DFT results

[PBEsol] α-Si3N4 (P31c), +2.25% shear strain between [0001] and [11-20]: low-frequency dielectric constant = 8.3 [experiment: unstrained Si3N4 (α, P31c): static permittivity = 7.68 (CVD, at 35 GHz, density 3.15 g/cm3)]
[HSE06+D3(BJ)] ThOHCl (R-3m, rhombohedral): conduction-band effective mass = 2.34 m₀
[evGW0@r2SCAN] K4Pd2S3O3 (Cm, monoclinic): calculated band gap = 1.64 eV
[HSE06+D3(BJ)] HfPt3S8 (P-3m1), +3% biaxial strain in the (0001) plane: calculated band gap = 0.49 eV
[rSCAN] LiMgInO3 (Imm2, orthorhombic) (remark: doubtful): reciprocal of the direction-averaged inverse hole effective mass = 1.169 m₀
[r2SCAN] Cd2Mg3ZnTe6 (P1, triclinic): low-frequency dielectric constant = 8.8
[MEAM (force field)] AlN (aluminium nitride) (P4_2/mnm, tetragonal), +1.5% strain applied along the [110] axis: total energy per atom referenced to zero strain = 1.239 meV atom⁻¹, uniaxial stress (tension positive) = 2.465 GPa
[vdW-DF-cx] Ti2Nb (I4/mmm, tetragonal): D(E) averaged from about 0.2 eV below to about 0.2 eV above EF = 1.591 states/eV per atom, Fermi velocity averaged over the Fermi surface = 2.882 10⁵ m/s
[LDA] Rb2CaCd2O4 (C2/m, monoclinic): conduction-band effective mass = 0.39 m₀
[r2SCAN] ordered Sb1.5P0.5As2Al (R3m, rhombohedral): crystal density = 4.233 g cm⁻³, nearest-neighbor distance averaged over all atoms = 2.553 Å, length of lattice vector a = 3.944 Å, length of lattice vector c = 65.51 Å, Sb-site bond length averaged over the 4 nearest neighbours = 2.924 Å
[r2SCAN] ordered Zn0.8Cd0.2S (I-4m2, tetragonal): conduction-band effective mass = 0.19 m₀
[PET-OMat-S+D3(BJ) (machine-learned potential)] KNa2TlBr4 (P2/m, monoclinic): volume per atom = 30.6 Å^3/atom
[PBEsol+DMFT] bcc vanadium metal, -1.5% strain applied along the [111] axis: largest lasting magnetic moment of any d shell in the paramagnetic regime = 0.345 μ_B, maximum equal-time d-shell moment = 1.928 μ_B, quasiparticle mass enhancement 1/Z = 1.352
[r2SCAN] LaPtNAs (P4/nmm, tetragonal): calculated band gap = 0.00 eV
[r2SCAN] ordered Ba0.5Ca0.5As (P-6m2, hexagonal) (remark: doubtful: the gap is so narrow that the bands may be inverted): conduction-band effective mass = 0.23 m₀
[r2SCAN] Zr3AuGa5 (P-62m, hexagonal): D(E) averaged from about 0.2 eV below to about 0.2 eV above EF = 0.767 states/eV per atom
[SG4] Sr3BiBr3 (Pm-3m, cubic): heat of formation = -1.70 eV/atom
[PBEsol] NiIn2SnBi (P3m1, trigonal) (remark: without LO-TO splitting): top zone-centre optical mode = 191 cm⁻¹
[PBEsol] CsZnTlF4 (I4mm): conduction-band effective mass = 0.58 m₀
[HSE06] Ga2Te3 (gallium sesquitelluride) (I4_1md, tetragonal), -1.5% equibiaxial strain in (001): calculated direct band gap = 1.750 eV
[HISS] GeS2 (germanium disulphide) (P3_121, trigonal), +0.75% equibiaxial strain in (0001): volume per atom = 23.2 Å^3/atom [experiment: unstrained GeS2 (I-42d): volume = 22.88 Å³/atom (diffraction)]
[PET-MAD-S 1.6 (machine-learned potential)] ordered ZrSi0.75Ge1.25 (Cm, monoclinic): heat of formation = -0.63 eV/atom
[r2SCAN] KNa2Sc3Se6 (Cm, monoclinic): crystal density = 3.923 g cm⁻³, nearest-neighbor distance averaged over all atoms = 2.797 Å, length of lattice vector a = 6.816 Å, unit-cell parameter b = 11.80 Å, length of lattice vector c = 7.646 Å, conventional-cell β = 107.3 degrees
[PBEsol] HfSn2PtS8 (C2/m, monoclinic) (remark: doubtful): reciprocal of the direction-averaged inverse hole effective mass = 0.924 m₀
[PBEsol0+SOC] LiSc2NbO6 (R3, rhombohedral): calculated direct band gap = 6.353 eV, GH = 69.45 GPa, isotropic Young's modulus in the Voigt–Reuss–Hill (VRH) scheme = 174.2 GPa, single-crystal elastic constant C11 = 259.8 GPa, single-crystal elastic constant C12 = 111.7 GPa, single-crystal elastic constant C13 = 50.27 GPa
[SevenNet-0 (machine-learned potential)] SrCu2SiS4 (I-42m): GH = 14.74 GPa, isotropic Young's modulus in the Voigt–Reuss–Hill (VRH) scheme = 40.60 GPa, single-crystal elastic constant C11 = 95.49 GPa, single-crystal elastic constant C12 = 73.83 GPa, single-crystal elastic constant C13 = 48.89 GPa, single-crystal elastic constant C33 = 46.20 GPa
[PET-OMat-S (machine-learned potential)] CsYS2 (P6_3/mmc, hexagonal) (remark: without LO-TO splitting): top zone-centre optical mode = 295 cm⁻¹
[LDA] YZnAsS (R-3m, rhombohedral): volume per atom = 20.6 Å^3/atom
[HSE06] Cu3Si (P4/mmm): D(E) averaged from about 0.2 eV below to about 0.2 eV above EF = 0.226 states/eV per atom, Fermi velocity averaged over the Fermi surface = 9.239 10⁵ m/s
[PBEsol] Cu2CaSiS4 (I-42m): lowest zone-center optical phonon frequency (negative if imaginary) = 55.74 cm⁻¹, ε∞ (isotropic average) = 7.007, static refractive index n(0) averaged over directions = 2.647
[PBEsol] GaAl5PAs5 (P3m1, trigonal), -1.2% equibiaxial strain in (0001): total energy per atom referenced to zero strain = 3.432 meV atom⁻¹, avg. in-plane stress (+ = tension) = -2.081 GPa
[PET-MAD-S 1.6 (machine-learned potential)] ScPtZn (P-62m): lowest zone-center optical phonon frequency (negative if imaginary) = 81.11 cm⁻¹